formula & symmetry & system & method & remark & result & measured \\
\hline
FeTiO3 & R3c & - & DFT-PBEsol & - & density of states within about 0.2 eV of the Fermi level 0.711 states/eV per atom & - \\
Ti3CoPd2Ge3 & Amm2 & - & PET-OMat-S (machine-learned potential) & - & lowest optical phonon at the zone centre (negative if imaginary) 61.95 cm⁻¹ & - \\
Bi3SbSe6 & - & isolated sheet & DFT-PBE & doubtful & ionization potential 5.78 eV & - \\
InSbTe3 & - & isolated sheet & DFT (r2SCAN) & - & calculated band gap 0.49 eV & - \\
SnGeSeTe & Pm & - & HSE06@PBE & - & calculated band gap 0.76 eV & - \\
pyrite-type palladium diarsenide & - & - & DFT-PBE & - & density of states within about 0.4 eV of the Fermi level 0.287 states/eV per atom; shear modulus (Hill average) 46.84 GPa; Young's modulus (Hill average) 123.1 GPa; elastic constant C11 211.8 GPa; elastic constant C12 59.32 GPa; elastic constant C44 33.42 GPa & - \\
trigonal PtK2C2 & P-3m1, #164 & -2% equibiaxial strain in (0001) & GLLB-SC & - & calculated smallest direct gap 2.542 eV & - \\
tetragonal strontium carbide & - & - & PBEsol+D4 & - & lowest optical phonon at the zone centre (negative if imaginary) 200.6 cm⁻¹ & - \\
monoclinic Nb3ZrSi4 & Pm, #6 & - & LAK & - & formation energy -0.64 eV per atom & - \\
rock-salt HfC & Fm-3m & - & MACE-MPA-0 (machine-learned potential) & - & bulk modulus 288 GPa & bulk modulus = 242 GPa (room-temperature experiment of Brown et al. 1966) \\
monoclinic AlGa3In2N6 & Pm, #6 & (001) in-plane biaxial strain of +1.5%, no out-of-plane cell relaxation & HSE06@PBE & - & calculated smallest direct gap 1.501 eV & - \\
orthorhombic Ti3ZrO8 & C222, #21 & +1.5% [010] uniaxial strain & rev-vdW-DF2 & - & mean electron effective mass 0.68 electron masses & - \\
trigonal Ti3Se4Te2 & P-3m1, #164 & - & MACE-MPA-0 (machine-learned potential) & doubtful: it includes the strain energy of another functional's geometry & formation energy -0.93 eV per atom & - \\
monoclinic ScSb3SeTe5 & Cm, #8 & - & PBE+D3(BJ) & - & calculated band gap 0.36 eV & - \\
monoclinic SnHfI8 & P2, #3 & - & PBE+D3(BJ) & - & volume 40.0 Å³ per atom & - \\
cubic Ga6InAlSb8 & F-43m, #216 & +2% equibiaxial strain in (110) & DFT-PBE & - & volume 31.8 Å³ per atom & - \\
trigonal ReWSe3Te & P3m1, #156 & - & DFT-PBEsol & - & density of states within about 0.2 eV of the Fermi level 0.565 states/eV per atom & - \\
hexagonal IrRu & P-6m2, #187 & -2.4% equibiaxial strain in (0001) & DFT-PBEsol & doubtful & energy relative to the unstrained cell 38.61 meV/atom & - \\
trigonal MnMgTe2 & P3m1, #156 & - & PET-OMat-S (machine-learned potential) & - & bulk modulus 36 GPa & - \\
orthorhombic Nb2NaO5 & Cmmm, #65 & - & MACE-MPA-0 (machine-learned potential) & - & highest zone-centre vibration of the computed cell 566.4 cm⁻¹ & - \\
Co2Ni3Si10 & R-3m & -0.8% biaxial strain in the (0001) plane & DFT-PBEsol & - & lattice constant a 3.743 Å; lattice constant c 46.67 Å; density 5.056 g/cm³; mean distance to the nearest neighbour 2.279 Å; shortest distance from Ni to its first shell of neighbours 2.286 Å; longest distance from Ni to its first shell of neighbours 2.406 Å & - \\
monoclinic Li3Os4Si3 & C2/m, #12 & - & optB86b-vdW & doubtful: the average over energy may be far from the value at the Fermi level itself, and can even change the other way & density of states within about 0.2 eV of the Fermi level 0.549 states/eV per atom & - \\
orthorhombic sodium lanthanum titanate & Pmm2, #25 & P = 2.5 GPa & DFT (LDA) & - & lattice constant a 3.802 Å; lattice constant b 7.709 Å; lattice constant c 3.802 Å; density 5.269 g/cm³; mean distance to the nearest neighbour 2.051 Å; shortest distance from O to its first shell of neighbours 1.856 Å & - \\
Ni2PClBr2 & - & isolated sheet, ΔL/L0 = +3% along the in-plane direction orthogonal to a shortest lattice vector, other dimensions clamped & RPBE & - & density of states within about 0.2 eV of the Fermi level 0.425 states/eV per atom; spin polarisation near the Fermi level 9.06 %; largest spin moment on one atom 0.876 μB; uniaxial stress, positive in tension 1.184 N/m & - \\